Simulation summary

Zr3MoN4 in Cmmm, no. 65, uniaxial strain ε = +1.5% along [010] | DFT-PBEsol | electronic DOS in a window of about ±0.2 eV centered on the Fermi energy: 0.309 states/eV per atom | elastic strain energy: 4.336 meV atom⁻¹ | tension-positive uniaxial stress: 8.132 GPa
NiCuAl6 in P-6m2, no. 187 | DFT-PBEsol | electronic DOS in a window of about ±0.2 eV centered on the Fermi energy: 0.496 states/eV per atom
CaPb3 in Pm-3m | DFT-r2SCAN (remark: doubtful) | electronic DOS in a window of about ±0.2 eV centered on the Fermi energy: 0.363 states/eV per atom | mean carrier speed at the Fermi energy: 5.580 10⁵ m/s
rock-salt ZrN in Fm-3m, at 10 GPa | DFT-r2SCAN | electronic DOS in a window of about ±0.2 eV centered on the Fermi energy: 0.314 states/eV per atom | mean carrier speed at the Fermi energy: 10.70 10⁵ m/s
ScNbSe2Te2 in P-6m2, no. 187, fixed YNbSe2Te2 cell | vdW-DF-cx | electronic DOS in a window of about ±0.2 eV centered on the Fermi energy: 0.975 states/eV per atom
NaFeO2 in R-3m, no. 166, uniaxial strain ε = +0.8% along [0001] | DFT (LDA) | electronic DOS in a window of about ±0.2 eV centered on the Fermi energy: 0.878 states/eV per atom | mean carrier speed at the Fermi energy: 0.503 10⁵ m/s | spin polarization near the Fermi level: -100 % | largest on-site spin moment: 0.850 μ_B | elastic strain energy: 0.424 meV atom⁻¹ | tension-positive uniaxial stress: 1.649 GPa; vs experimental value: unstrained NaFeO2 (β, Pna21): ordered moment 4.2 μB (for Fe, 290 K)
fcc Fe in Fm-3m, no. 225 | DFT-PBE (remark: not the ground state) | electronic DOS in a window of about ±0.2 eV centered on the Fermi energy: 1.469 states/eV per atom | mean carrier speed at the Fermi energy: 3.752 10⁵ m/s | spin polarization near the Fermi level: 16.60 % | shear modulus (VRH average): 139.7 GPa | VRH Young's modulus: 343.7 GPa | elastic constant C11: 336.3 GPa; vs experimental value: Young's modulus 120 GPa (austenite (fcc), 1185 K, dynamic technique), C11 154 GPa (γ (fcc), single crystal, 1428 K, adiabatic, approximate); Fe (Im-3m): shear modulus 78 GPa (polycrystal, 300 K)
V2H in C2/m, no. 12, under biaxial strain of +3% in the (001) plane | DFT-PBEsol | electronic DOS in a window of about ±0.2 eV centered on the Fermi energy: 0.702 states/eV per atom | mean carrier speed at the Fermi energy: 3.435 10⁵ m/s
CoCuGe2 in Pmn2_1, no. 31, under biaxial strain of -0.5% in the (100) plane | PW91 | electronic DOS in a window of about ±0.2 eV centered on the Fermi energy: 0.387 states/eV per atom
AuNiPdSn in P3m1 | LAK (remark: doubtful) | electronic DOS in a window of about ±0.2 eV centered on the Fermi energy: 0.490 states/eV per atom
Ag3In3Au2 in Pmm2, no. 25, at a pressure of 4 GPa | LAK | electronic DOS in a window of about ±0.2 eV centered on the Fermi energy: 0.278 states/eV per atom
Co2OTe in P3m1, no. 156, uniaxial strain ε = +2.4% along [11-20] | DFT-PBEsol | electronic DOS in a window of about ±0.2 eV centered on the Fermi energy: 0.731 states/eV per atom | mean carrier speed at the Fermi energy: 1.834 10⁵ m/s | spin polarization near the Fermi level: -29.58 % | largest on-site spin moment: 2.065 μ_B | elastic strain energy: 1.742 meV atom⁻¹ | tension-positive uniaxial stress: 1.627 GPa
C15 YIr2 in Fd-3m | DFT-PBEsol | electronic DOS in a window of about ±0.2 eV centered on the Fermi energy: 0.592 states/eV per atom
MoPt in P-3m1, no. 164, fixed MoRu cell | WC | electronic DOS in a window of about ±0.2 eV centered on the Fermi energy: 1.110 states/eV per atom
PtNiAl4 in I422, no. 97 | RPBE | electronic DOS in a window of about ±0.2 eV centered on the Fermi energy: 0.407 states/eV per atom
Hf3Si2 in P6_3/mmc, no. 194 | r²SCAN+SOC | electronic DOS in a window of about ±0.2 eV centered on the Fermi energy: 0.533 states/eV per atom
half-Heusler MgNiBi | DFT (LDA) | electronic DOS in a window of about ±0.2 eV centered on the Fermi energy: 0.487 states/eV per atom | mean carrier speed at the Fermi energy: 6.543 10⁵ m/s
NbAl in P-6m2 | DFT (LDA) | electronic DOS in a window of about ±0.2 eV centered on the Fermi energy: 0.708 states/eV per atom | mean carrier speed at the Fermi energy: 4.711 10⁵ m/s
Ti3Se4Te2 in P-3m1, no. 164, fixed Hf3Se4Te2 cell | DFT-PBEsol (remark: doubtful) | electronic DOS in a window of about ±0.2 eV centered on the Fermi energy: 0.430 states/eV per atom
ZrNb2CN2 in P3m1, no. 156 | DFT-r2SCAN | electronic DOS in a window of about ±0.2 eV centered on the Fermi energy: 0.428 states/eV per atom
V2N in I41/amd, on the lattice of Mo2N | DFT-PBEsol | electronic DOS in a window of about ±0.2 eV centered on the Fermi energy: 1.043 states/eV per atom
PtSi in Pnma, no. 62, fixed NiSi cell | DFT (LDA) | electronic DOS in a window of about ±0.2 eV centered on the Fermi energy: 0.185 states/eV per atom
delta-NbNi3, under biaxial strain of +1.5% in the (001) plane | DFT-PBEsol | electronic DOS in a window of about ±0.2 eV centered on the Fermi energy: 0.666 states/eV per atom | elastic strain energy: 5.936 meV atom⁻¹ | average in-plane normal stress (+ tensile, − compressive): 5.463 GPa
Li2BiSbS6 in R-3 | DFT-PBEsol | electronic DOS in a window of about ±0.2 eV centered on the Fermi energy: 0.689 states/eV per atom